According to optB86b-vdW, Ag6In in C2/m (remark: doubtful: it includes the strain energy of another functional's geometry) has a formation energy of -0.03 eV per atom.
At the r2SCAN level, trigonal V4In2CO in P-3m1, trigonal shows a density of states within about 0.2 eV of the Fermi level of 0.675 states/eV per atom.
According to Tersoff (force field), wurtzite ZnO in P63mc, hexagonal (-3% biaxial (10-10) strain at constant perpendicular cell length) (remark: without LO-TO splitting) has a highest zone-center phonon of 756 cm⁻¹. In the lab, ZnO (P63mc) shows a highest zone-centre phonon of 552 cm⁻¹ (the silent B1 mode, at 10 K, by inelastic neutron scattering, on a single crystal).
According to PET-OMAD-S (machine-learned potential), monoclinic PdPtZn10 in C2/m, monoclinic has a transverse speed of sound in a polycrystal of 2.080 km/s and an elastic Debye temperature of 290.3 K.
At the r2SCAN level, trigonal KRbTeSe in P3m1, trigonal shows a volume of 41.4 Å³ per atom.
According to HSE06, rhombohedral GaAlAs2 in R3m, rhombohedral has a volume of 22.9 Å³ per atom.
At the r2SCAN-L level, B2PAs in Pmc21 (-1.2% biaxial strain in the (001) plane) shows a volume of 12.4 Å³ per atom.
According to LDA, monoclinic B2Al2PAs3 in Cm, monoclinic has a theoretical band gap of 0.41 eV.